Computed values

K4Cl3Br [R-3m, No. 166], (0001) biaxial strain, ε = +1% by RPBE+D3 -> directionally averaged hole effective mass (harmonic mean) 2.442 mₑ
Ta2Pt2S5Se3 [Pm, No. 6] by PBE+D3(BJ) -> formation energy per atom -0.61 eV atom⁻¹
NbRu [P4/mmm], +1% uniaxial strain along [110] by r2SCAN -> density of states within about 0.2 eV of the Fermi energy 1.070 states/eV per atom, average Fermi velocity 4.930 10⁵ m/s
GaAlAsSb [I212121, No. 24] by PBEsol -> bulk elastic modulus 61 GPa
AlGa3P4 [P-43m], on the lattice of AlIn3P4 by LDA -> directionally averaged hole effective mass (harmonic mean) 0.143 mₑ
Ti5Mo2C3N4 [Cm, No. 8], (001) biaxial strain, ε = -3% by PBEsol -> density of states within about 0.4 eV of the Fermi energy 0.380 states/eV per atom, ⟨σ_∥⟩ (tension positive) -19.20 GPa
SnGeS4 [I-4, No. 82], +0.8% [100] uniaxial strain by PBE (remark: doubtful) -> directionally averaged hole effective mass (harmonic mean) 0.612 mₑ
W4SeS7 [Cm], -3% biaxial strain in the (100) plane by PBE0@PBE -> calculated smallest direct gap 2.519 eV
ZrMoN2 [P-3m1], -4.5% biaxial strain in the (0001) plane, other dimensions held by PBEsol -> density of states within about 0.2 eV of the Fermi energy 0.263 states/eV per atom
In3AlN4 [Pm, No. 6], (100) biaxial strain, ε = -0.75% by r2SCAN -> directionally averaged hole effective mass (harmonic mean) 0.278 mₑ, energy relative to the unstrained structure 1.642 meV atom⁻¹, ⟨σ_∥⟩ (tension positive) -2.295 GPa
rocksalt ScN by r2SCAN -> volume per atom 11.5 Å^3/atom [lab value: volume 10.94 Å³/atom (diffraction)]
Au3Ag3Sn2 [Pmm2], -1.6% uniaxial strain along [010] by LDA (remark: doubtful) -> density of states within about 0.2 eV of the Fermi energy 0.310 states/eV per atom